LDA run on MgCdHgCuO4 in Cm finished: net spin moment = 0.00 Bohr magnetons per atom
r2SCAN+D3(BJ) run on SnPtS4 in P-3m1 finished: directionally averaged hole effective mass (harmonic mean) = 1.168 m₀
optB86b-vdW run on NbV2CN2 in Amm2 finished: DOS within ~0.2 eV of E_F = 0.597 states/eV per atom
LDA run on Y3ZrO in Pm-3m finished: DOS within ~0.2 eV of E_F = 1.095 states/eV per atom
PET-OMat-S (machine-learned potential) run on GaAl5P6 in P-4m2, 3 GPa finished: volume = 20.2 A^3/atom
PBEsol run on Ag2PtPd in P4/mmm finished: DOS within ~0.2 eV of E_F = 0.568 states/eV per atom, avg. Fermi velocity v_F = 5.900 10⁵ m/s, shear modulus (VRH average) = 48.96 GPa, E_VRH = 134.2 GPa, second-order elastic constant C11 = 281.1 GPa, second-order elastic constant C12 = 103.2 GPa
LDA run on lead tetroxide (Pb3O4) in P21/c finished: computed electronic band gap = 2.22 eV [lab value: Pb3O4 (red lead, P42/mbc): band gap 2.14 eV]
r2SCAN run on calcium titanate-type magnesium aluminum oxide finished: wavenumber of the lowest-lying optical phonon at the Brillouin zone centre (negative if imaginary) = 117.7 cm⁻¹, average lattice thermal conductivity at 300 K = 15.39 W/mK, average κ_L at 300 K (isotopically pure) = 15.56 W/mK [lab value: MgAl2O4 (spinel, Fd-3m): thermal conductivity 15.1 W/(m K) (ceramic)]
SCAN run on Hf2TiMnAl3 in P6mm (remark: doubtful) finished: computed electronic band gap = 0.00 eV
PET-OMat-S+D3(BJ) (machine-learned potential) run on TiTeHI in R3m, fixed TiSeHI cell (remark: without LO-TO splitting) finished: highest optical phonon frequency at Γ = 879 cm⁻¹
r2SCAN run on Ba2ZrPbO6 in Fm-3m, +0.5% uniaxial strain along [111] finished: lattice parameter a = 8.489 Å, density ρ = 7.264 g/cm^3, average nearest-neighbor distance ⟨d_NN⟩ = 2.275 Å, shortest Ba–neighbor distance in the first coordination shell = 2.995 Å, maximum distance from Ba to its first-shell neighbors = 3.009 Å, mean ε_trans = -0.136 %
HSE06 run on Ti6CSb in R-3 finished: K_0 = 142 GPa
r2SCAN run on trigonal barium silicide, 2 GPa finished: second-order elastic constant C33 = 93.31 GPa, second-order elastic constant C44 = 57.27 GPa, Poisson's ratio (Voigt–Reuss–Hill average) = 0.217, polycrystalline longitudinal sound velocity = 5.337 km s⁻¹, transverse elastic wave velocity in the polycrystal = 3.210 km s⁻¹, θ_D from elastic constants = 363.3 K [lab value: BaSi2 (Pnma) at ambient pressure: longitudinal speed of sound 4.1 km/s (measured sound velocity), Debye temperature 260 K]
HISS run on Ti2CO in I41/amd finished: DOS within ~0.2 eV of E_F = 0.251 states/eV per atom
r2SCAN0 run on Al2NP in R3m, 2.5 GPa finished: computed minimum direct band gap = 1.283 eV
r2SCAN+D3(BJ) run on In6PAs5 in C222 finished: computed electronic band gap = 0.31 eV
r2SCAN+D3(BJ)-ATM run on MgZnO2 in C222, fixed CdZnO2 cell finished: computed minimum direct band gap = 2.008 eV [lab value: MgZnO2 (alloy, P63mc): band gap 4.5 eV (film)]
r2SCAN run on PbTi2SnO6 in Amm2 finished: heat of formation = -2.52 eV/atom
r2SCAN+SOC run on Fe3Zn in Pm-3m finished: DOS within ~0.2 eV of E_F = 0.713 states/eV per atom, maximum spin magnetic moment on a single atom = 2.701 μB, largest magnitude of the atomic orbital moment μ_L = 0.048 μB
HSE06+D3 run on B2Cl3I3 in P-6, 1.5 GPa finished: lattice parameter a = 6.661 Å, length of lattice vector c = 6.498 Å, density ρ = 3.383 g/cm^3, average nearest-neighbor distance ⟨d_NN⟩ = 1.915 Å, shortest I–neighbor distance in the first coordination shell = 2.098 Å, maximum distance from I to its first-shell neighbors = 2.098 Å
PBEsol run on Mg4Zn4S5Se3 in R3m finished: K_0 = 61 GPa
HSE12s run on HfMnAu4 in P4/mmm, 8 GPa finished: net spin moment = 0.74 Bohr magnetons per atom
PBEsol run on Cs2AuCdI in P4/nmm finished: DOS within ~0.2 eV of E_F = 0.287 states/eV per atom
HSE06 run on Sn2F3Br in Cmcm finished: computed minimum direct band gap = 3.667 eV
PBEsol run on MgBe3Se4 in P63mc finished: volume = 19.1 A^3/atom
LAK run on Fe7Pd in Im-3m finished: computed electronic band gap = 0.00 eV
MACE-MPA-0 (machine-learned potential) run on Mg2AuIn in Fm-3m (remark: without LO-TO splitting) finished: highest optical phonon frequency at Γ = 200 cm⁻¹
AM05 run on Ca2MgSe3 in P-3m1 finished: computed electronic band gap = 2.15 eV
PBEsol run on HfO2 in P42/nmc, +2.4% biaxial strain in the (100) plane finished: strain energy E_s = 10.65 meV per atom, average in-plane stress (tensile positive) = 6.055 GPa
PBEsol run on Ag2AuIn in P4/mmm, fixed Pd2AuIn cell finished: DOS within ~0.2 eV of E_F = 0.267 states/eV per atom, avg. Fermi velocity v_F = 12.07 10⁵ m/s
r2SCAN run on K2ScSbTe3S in Pm, -2.4% axial strain in the [001] direction finished: maximum distance from Sb to its first-shell neighbors = 3.208 Å, mean ε_trans = 0.616 %
PBEsol+U run on Hg5SSe3Te in R3m (remark: doubtful: differences from other cells or methods may come from unequal k-meshes, smearings or other settings) finished: computed electronic band gap = 0.00 eV